Computed values

At the r²SCAN level, a Ge2Te3(10-12) slab (P-31m) shows a work function of 4.83 eV.
According to r²SCAN, AgZn2InS4 (Pmn21) has a volume of 21.9 Å³/atom.
At the r²SCAN level, Mg6Ti3O5N4 (P-3m1) shows a shear modulus of 154 GPa and a Young's modulus of 368 GPa.
According to r²SCAN, CaAg4Au (F-43m) has an energy of formation of -0.21 eV/atom.
According to r²SCAN, Cs2Te (P42/mnm) has an energy of formation of -1.12 eV/atom. When Cs2Te (Pnma) is measured, the formation enthalpy is -363 kJ/mol (at 298.15 K, by solution calorimetry).
At the r²SCAN+U level, FeGeO3F (Amm2) shows a shear modulus of 88 GPa and a Young's modulus of 225 GPa.
At the r²SCAN level, Cu3Al4Si4 (Ibam) shows a volume of 15.2 Å³/atom.
At the r²SCAN level, YFe3IrAs12 (R-3) (temperature: 300) shows a lattice thermal conductivity along c at 300 K by the Boltzmann equation in r2SCAN of 1.47 W/(m K).
At the GGA-PBEsol level, a Sc2AsTe(10-12) slab (P63/mmc) shows a surface energy of 1.06 J/m2.
According to isotropic Eliashberg theory in r²SCAN, Sc2TiN3 (P-3m1) (spin-orbit: if heavy) has a superconducting temperature by isotropic Eliashberg theory in r2SCAN, with any correction for spin-orbit coupling of 0.4 K.
At the Boltzmann equation in r²SCAN level, VO (P63/mmc) (temperature: 300, grain: 2) (remark: without scattering by spins) shows a mean lattice thermal conductivity at 300 K by the Boltzmann equation in r2SCAN of 61.80 W/(m K), a lattice thermal conductivity in its worst direction at 300 K by the Boltzmann equation in r2SCAN of 61.26 W/(m K), a ratio of the best direction's lattice thermal conductivity to the worst's at 300 K by the Boltzmann equation in r2SCAN of 1.03 and a mean lattice thermal conductivity in grains of 2 nm at 300 K by the Boltzmann equation in r2SCAN of 3.04 W/(m K).
According to a learned potential, quasi-harmonic to first order, on a structure that the potential relaxed and DFT didn't, Cd3Sc2Ge3S12 (P312) has a thermal expansion along c at 300 K by a learned potential of 0.5 10⁻⁶/K.
According to HSE06, ZrOS (R-3m) has an energy of formation of -2.63 eV/atom.
At the Boltzmann equation in r²SCAN+rVV10 level, AuSbTe (C2/c) (temperature: 300) shows a mean lattice thermal conductivity at 300 K by the Boltzmann equation in r2SCAN of 2.32 W/(m K), a lattice thermal conductivity in its worst direction at 300 K by the Boltzmann equation in r2SCAN of 1.25 W/(m K), a ratio of the best direction's lattice thermal conductivity to the worst's at 300 K by the Boltzmann equation in r2SCAN of 2.63, a mean width of the phonons, as a share of their frequency, at 300 K by the Boltzmann equation in r2SCAN of 1.12 % and a share of the lattice thermal conductivity that is tunnelling between modes at 300 K by the Boltzmann equation in r2SCAN of 3.01 %.
According to r²SCAN+rVV10, from the Fermi surface, Sc15Os5C19 (P2/m) has a mean plasma frequency of 1.91 eV.
At the r²SCAN level, FeCo2Ge2 (Pmma) (remark: the magnetic order is undecided) shows a largest atomic moment of 2.75 μB, a magnetisation of 0.67 T, a size of the spin polarisation at Fermi level of 46 % and a lead of parallel spins over the best other order of 3 meV per magnetic atom.